{"compound": "triclinic CuPdCl4", "space_group": "P-1, No. 2", "method": "DFT-HSE06", "computed smallest valence-to-conduction band separation at the same k-point [eV]": 2.56}
{"compound": "monoclinic Lu2Si2O7", "space_group": "P2_1/c, No. 14", "method": "GW (G₀W₀@r2SCAN)", "computed smallest valence-to-conduction band separation at the same k-point [eV]": 7.79, "quasiparticle weight at the valence band maximum": 0.80, "Z factor at the conduction band edge": 0.86, "computed band gap with SOC [eV]": 7.60, "computed smallest same-k valence-to-conduction gap with SOC [eV]": 7.70, "experiment": "Lu2Si2O7 (C2/m): optical gap 7.15 eV (10 K, exciton peak in synchrotron VUV luminescence excitation)"}